{"compound": "cesium lithium scandium chloride (Cs2LiScCl6)", "space_group": "R-3m", "method": "r2SCAN meta-GGA", "cell volume per atom [Å3/atom]": 28, "experiment": "volume = 27.66 Å³/atom (diffraction)"}
{"compound": "LiGaSi2O6", "space_group": "C2/c", "method": "HSE06 hybrid DFT", "calculated min. direct gap [eV]": 6.67}
{"compound": "MnB2O4", "space_group": "P21/c", "method": "derived from the RPA on the spins' coupling (on r2SCAN+U's orbitals)", "RPA stabilisation of the most favourable antiparallel state with respect to the ferromagnet [meV per magnetic atom]": 6.1}
{"compound": "rosiaite-type SrSb2O6", "method": "an optimally tuned hybrid (PBE-based, with a spin-orbit correction)", "calculated energy difference ΔEg between the smallest direct and fundamental band gaps using the optimally tuned (OT) hybrid [eV]": 0.21}
{"compound": "intermetallic Y4Co3Cu", "space_group": "Pmm2", "method": "r2SCAN+DMFT at 600 K with a fixed double counting, paramagnetic", "DMFT bandgap Eg in the PM phase [eV]": 0.0, "DFT+DMFT mass enhancement factor": 1.24, "γ per formula unit (DMFT) [mJ/(mol K²)]": 29.6, "highest DMFT-calculated instantaneous local moment along the quantization axis [Bohr magnetons]": 1.42, "largest long-time local moment (z component, paramagnetic DMFT) [Bohr magnetons]": 0.25}
{"compound": "perovskite GdTiO3", "method": "r2SCAN meta-GGA", "net magnetic moment μ [Bohr magnetons per atom]": 1.2, "experiment": "saturation moment per atom = 1.2 μB (single crystal, magnetometry)"}
{"compound": "GaAl2(PO4)3", "space_group": "C2", "method": "r2SCAN meta-GGA", "ρ_calc [g cm⁻³]": 2.93, "energy relative to competing phases [meV atom⁻¹]": 0, "atomization energy per atom [eV atom⁻¹]": 5.69}
{"compound": "Rb4As2S5(001) surface", "space_group": "Cc", "method": "r2SCAN meta-GGA", "remark": "perhaps lowered by a distortion", "surface energy σ [J/m^2]": 0.2}